Q: What does HISS give for Cl substituting for F (site 1 of 2) in WHg2TlF6 (Immm) (1 in 18)?
A: The density of states within about 0.4 eV of the Fermi energy is 0.281 states/eV per atom.

Q: What does EAM (force field) give for Ta$_4$W$_5$ (I4/mmm)?
A: The C$_{44}$ is 122.6 GPa, the Poisson's ratio ν$_H$ in the Hill approximation is 0.312, the polycrystalline P-wave velocity is 4.665 km/s, the shear sound speed (polycrystalline) is 2.440 km/s and the Debye temperature (elastic) is 318.1 K.

Q: What does r2SCAN meta-GGA give for L12 Fe$_3$Ga?
A: The unit-cell edge length a is 3.639 Å.
In experiments on Fe3Ga (Pm-3m), a = 3.679 Å (diffraction).

Task: estimate the HSE06 hybrid DFT result for O$_{\mathrm{N}}$ (site 1 of 6) in ordered In$_{0.625}$Al$_{0.375}$N (Pm) (1 out of 16).
Answer: calculated max. energy gap near E$_F$ 1.724 eV and calculated HOMO-LUMO energy gap ΔE$_{HL}$ 0.000 eV

Task: estimate the HSE06 hybrid DFT result for Sb$_{\mathrm{Ge}}$ (site 4 of 4) in Y$_3$Fe$_2$Ge$_7$ (P2/m) (1 out of 14).
Answer: substitution energy E$_{sub}$ 0.37 eV

Q: What does DFT (PBEsol) give for neutral Vac$_{\mathrm{Ge}}$ (site 5 of 8) in ordered Sn$_{0.4375}$Si$_{0.0625}$Ge$_{0.5}$ (Cm) (48-atom cell, chemical potentials of the pure elements) (remark: doubtful: a label or description may not fit the structure that was computed)?
A: The ΔE$_f$ is 0.10 eV.

Task: estimate the DFT-LDA result for CaGeO$_3$ perovskite(001) (Pnma) (5.3 Å thick film).
Answer: calculated minimum direct energy gap 2.497 eV

Q: What does r2SCAN+rVV10 give for VS$_2$H (R3m)?
A: The optical absorption threshold at 10 per micron is 2.205 eV, the reflectance at 589 nm is 45.25 %, the real refractive index (589 nm) is 5.107, the extinction coefficient κ (λ = 589 nm) is 0.118, the real refractive index (193 nm) is 1.056 and the extinction coefficient κ (λ = 193 nm) is 2.270.

Task: estimate the HISS result for SrRh2As2 (I4/mmm).
Answer: calculated energy band gap 0.00 eV

Q: What does HSE06 hybrid DFT give for ScTiNi$_2$(110) (P4/mmm) (4.3 Å thick film)?
A: The electron work function is 3.51 eV.

Task: estimate the DFT (PBEsol) result for VCu (Pmma).
Answer: volume per atom 12.0 Å³/atom

Q: What does TM give for In substituting for Ga (site 6 of 6) in Ga6NP2As3 (Pm) (1 in 12) (remark: doubtful: it includes the strain energy of another functional's geometry)?
A: The substitution energy E$_{sub}$ is 0.77 eV.